Calculations on W (tungsten) [Fd-3m] (+2.25% (001) biaxial strain) with EAM (force field) yield a mean atomic volume of 17 Å3/atom. Experimentally, unstrained W (Im-3m) has a volume of 15.85 Å³/atom (diffraction).
Calculations on ZnSiO3 (zinc metasilicate) [R32] with LDA (VWN) yield a computed VBM–CBM gap of 3.3 eV.
With rVV10, we obtain for FeLuC2 [P4/nmm] a net spin moment of 0.2 μ_B/atom.
With r2SCAN meta-GGA, we obtain for pyrite-type platinum diphosphide [Pa-3] a mean atomic volume of 16 Å3/atom. Experimentally, PtP2 (Pa-3) has a volume of 15.40 Å³/atom (diffraction).
Calculations on ordered W0.5Mo0.5S1.25Te0.75 [P3m1] (uniaxial [11-20] strain of -0.8%) with PBE0-1/3 yield a computed direct band gap of 2.215 eV.
Calculations on Cu4CaSbAs [Cmmm] with r2SCAN meta-GGA yield a lattice constant a of 10.64 angstrom, a lattice parameter b of 10.99 angstrom, a c lattice constant of 4.032 angstrom, a crystallographic density Dx of 6.915 g/cc, an average distance from each atom to its closest neighbor of 2.578 angstrom and a minimum first-shell coordination distance d_min of Cu of 2.447 angstrom.
With MN15-L, we obtain for AuNiCr2 [P4/mmm] an electronic DOS in a window of about ±0.4 eV centered on the Fermi energy of 1.022 states/eV per atom, an electron spin polarization in an energy window around EF of -9.92 % and a largest local spin magnetic moment μ_spin of 3.641 Bohr magnetons.
With SevenNet-0 (machine-learned potential), we obtain for PdNb5 [Cmmm] a Hill shear modulus of 16.56 GPa, an E_Hill of 48.27 GPa, a Poisson's ratio (Voigt–Reuss–Hill average) of 0.457, a vL (polycrystal) of 4.863 km/s, a transverse wave speed cT in a polycrystalline solid of 1.366 km/s and a Debye temperature (elastic) of 177.6 K.
Calculations on Cs2RbAsF6 [Fm-3m] with MACE-MPA-0 (machine-learned potential) yield a mean atomic volume of 22 Å3/atom.
Calculations on orthorhombic SnTi3 with r2SCAN meta-GGA yield a distance from tin to the furthest atom in its first coordination sphere of 3.054 angstrom.
Calculations on AlIrTcTa [P4_2/mmc] with r2SCAN meta-GGA yield a mean atomic volume of 15 Å3/atom.
With r2SCAN meta-GGA, we obtain for ordered Cd0.5Zn0.5Te [P3m1] a mean atomic volume of 32 Å3/atom.
With GGA-PBEsol, we obtain for TiNi2 [Fd-3m] (remark: without LO-TO splitting) an ω_max(Γ) of 419 1/cm.
With HSE06 hybrid DFT, we obtain for HgPbCdMgSe4 [I-4] (under 4.5 GPa) a computed direct band gap of 2.420 eV.
Calculations on ordered Hf0.5Zr0.5Si [P4/mmm] (+3% strain along [100], no Poisson relaxation) with GGA-PBEsol (remark: without LO-TO splitting) yield an ω_max(Γ) of 364 1/cm.
Calculations on ordered Hf0.5Ti0.5AuCuIn [I-4] with BLYP yield an electronic DOS in a window of about ±0.4 eV centered on the Fermi energy of 0.747 states/eV per atom.